Simulation summary

crystal & symmetry & system & functional & result & lab value \\
\hline
Hf5TiN5 & #12 & - & DFT-r2SCAN & calculated E_g 0.00 eV & - \\
barium zinc niobium oxide (Ba3ZnNb2O9) & #164 & - & DD-RSH-CAM with spin-orbit coupling & calculated E_g 5.35 eV & - \\
Ag3AsSe3 & #161 & - & r2SCAN+rVV10 & average volume per atom 22.9 A^3/atom & volume = 23.06 Å³/atom (diffraction) \\
Sc6Sb5Se & #12 & - & r2SCAN+rVV10 & Wulff shape elongation 1; flatness of the crystal's equilibrium form 1; average surface energy γ_avg of the Wulff particle 0.701 J/m2; formation energy of a 5 nm nanoparticle -1.096 eV/atom; equilibrium morphology sphericity 0.81 & - \\
Ca8Ge7SiO24 & #2 & - & r2SCANh & calculated E_g 3.93 eV & - \\
Sc4HfN5 & #71 & interstitial Ne & DFT-r2SCAN & Ne binding energy (one added atom) -6.62 eV; volume occupied by a single inserted Ne atom 13.5 Å³; change in total magnetization of the cell upon insertion of one Ne atom 0.00 μ_B & - \\
AgCuAl2Te4 & #82 & - & DFT-HSE06 & HSE06 hole complexity factor 1.0; hole mass m_h along the lowest-mass direction with the HSE06 hybrid functional 0.49 m_e; HSE06-calculated hole mass m_h along the highest-mass direction 0.62 m_e; smallest HSE06 direct gap between the top two valence bands near the band edge 0.02 eV; assured hole complexity factor calculated with the HSE06 hybrid functional 1.0; assured hole DOS mass m_dh calculated with the HSE06 hybrid functional 0.58 m_e & - \\
Ti2Ge & P-62m & - & r2SCAN+rVV10 & shear modulus 83 GPa; elastic modulus 209 GPa & - \\